{"compound": "Ru4V3Ti", "space_group": "P4/mmm", "method": "DFT (PBEsol)", "DOS near E_F (about ±0.2 eV) [states/eV per atom]": 1.315, "Voigt–Reuss–Hill shear modulus [GPa]": 101.8, "polycrystalline Young's modulus (Hill) [GPa]": 270.7, "C11 [GPa]": 402.2, "C12 [GPa]": 191.2, "C13 [GPa]": 200.9}
{"compound": "Al2SiS", "space_group": "I-42d", "system": "-1% uniaxial strain along [100]", "method": "DFT (PBEsol)", "strain energy per atom [meV per atom]": 0.382, "applied uniaxial stress (σ > 0 for tension) [GPa]": -0.525}
{"compound": "Ni2PdCuGe2", "space_group": "P4mm", "method": "HSE03", "calculated band gap [eV]": 0.0}
{"compound": "KGaH2", "space_group": "Cmcm", "method": "SG4", "incompressibility [GPa]": 20}
{"compound": "Zn2TiO4 (zinc orthotitanate)", "space_group": "Imma", "method": "r2SCAN meta-GGA", "remark": "doubtful: two programs disagree under PBEsol", "formation enthalpy [eV/atom]": -2.3, "expt.": "Zn2TiO4 (Fd-3m): formation enthalpy = -1650 kJ/mol (298 K, experimental value quoted from Kubaschewski's tables)"}
{"compound": "ordered Mg0.75Hg0.25Se", "space_group": "P-43m", "method": "r2SCAN meta-GGA", "formation enthalpy [eV/atom]": -1.2}
{"compound": "Nb3B2", "space_group": "P4/mbm", "method": "SOGGA", "formation enthalpy [eV/atom]": -0.7}
{"compound": "Mg4IrPdLa2", "space_group": "Amm2", "system": "on the lattice of La2PdIrIn4", "method": "BEEF-vdW", "DOS near E_F (about ±0.2 eV) [states/eV per atom]": 0.700}
{"compound": "In2Al2GaSb4As", "space_group": "Imm2", "method": "r2SCAN+D3(BJ)-ATM+SOC", "m_e* [m_0]": 0.05}
{"compound": "Na2SnF6 (sodium hexafluorostannate)", "space_group": "P-31m", "method": "r2SCAN meta-GGA", "remark": "without LO-TO splitting", "highest phonon wavenumber at q = 0 (without LO–TO splitting) [1/cm]": 572}
{"compound": "BiSbGeO5", "space_group": "Cm", "method": "r2SCAN+D3(BJ)", "mean electronic dielectric constant ε_∞": 4.709, "mean long-wavelength refractive index": 2.170}
{"compound": "Ag2LaAl", "space_group": "R-3m", "method": "DFT (PBEsol)", "C13 [GPa]": 61.58, "C33 [GPa]": 60.93, "C44 [GPa]": 31.01, "polycrystalline Poisson's ratio ν (Hill average)": 0.341, "longitudinal sound velocity v_l (polycrystalline) [km/s]": 3.747, "polycrystalline shear wave velocity [km/s]": 1.841}
{"compound": "ordered Sn0.5Si0.125Ge0.375", "space_group": "R3m", "method": "r2SCAN meta-GGA", "DOS near E_F (about ±0.2 eV) [states/eV per atom]": 0.090}
{"compound": "HRhS2", "space_group": "Pmn21", "system": "+2% biaxial strain in the (010) plane", "method": "r2SCAN+rVV10", "calculated smallest valence-to-conduction band gap at the same k-point [eV]": 0.641}
{"compound": "NaGaGeSe2S2", "space_group": "C2", "method": "r2SCAN meta-GGA", "m_e* [m_0]": 0.43}
{"compound": "Cu2MgSiOTe3", "space_group": "Cm", "method": "HSE06 hybrid DFT", "formation enthalpy [eV/atom]": -0.7}
{"compound": "La2SrS2F4", "space_group": "I4/mmm", "method": "HSE06 hybrid DFT", "lattice parameter along the a axis [Å]": 4.054, "c [Å]": 19.79, "density ρ [g/cm3]": 5.162, "⟨d_NN⟩ [Å]": 2.609, "minimum first-shell distance around S [Å]": 2.916, "longest S–neighbour distance in the first coordination sphere [Å]": 3.185}
{"compound": "ordered PtBr0.5Cl2.5I", "space_group": "Cm", "method": "HSE06+D3(BJ)", "remark": "doubtful", "hole effective mass m_h* harmonically averaged over directions [m_0]": 1.128, "energy of mixing ΔE_mix (reference states: PtCl3I and PtBr3I, both in space group C2/m) [meV per atom]": -7.583}
{"compound": "SnAl2SrO6", "space_group": "R-3", "method": "MACE-MPA-0+D3(BJ) (machine-learned potential)", "C44 [GPa]": 30.04, "highest Γ-point phonon frequency of the simulation cell [1/cm]": 614.7, "polycrystalline Poisson's ratio ν (Hill average)": 0.289, "longitudinal sound velocity v_l (polycrystalline) [km/s]": 6.605, "polycrystalline shear wave velocity [km/s]": 3.597, "Debye temperature from elastic wave velocities [K]": 501.3}
{"compound": "ordered SrAgP0.5Sb0.5", "space_group": "Amm2", "method": "r2SCAN meta-GGA", "mean atomic volume [A^3/atom]": 26}
{"compound": "PbO2 (lead(IV) oxide)", "space_group": "I41/amd", "method": "DFT (PBEsol)", "C33 [GPa]": 130.3, "C44 [GPa]": 16.36, "polycrystalline Poisson's ratio ν (Hill average)": 0.392, "longitudinal sound velocity v_l (polycrystalline) [km/s]": 4.106, "polycrystalline shear wave velocity [km/s]": 1.728, "Debye temperature from elastic wave velocities [K]": 230.0}
{"compound": "AuSr2P", "space_group": "Fm-3m", "method": "WC", "m_e* [m_0]": 0.14}
{"compound": "Sn2TiO6", "space_group": "P-31m", "method": "DFT (PBEsol)", "ε_s": 35}
{"compound": "Cu5Ge", "space_group": "R32", "system": "+2.4% biaxial strain in the (0001) plane", "method": "HSE06 hybrid DFT", "remark": "without LO-TO splitting", "highest phonon wavenumber at q = 0 (without LO–TO splitting) [1/cm]": 226}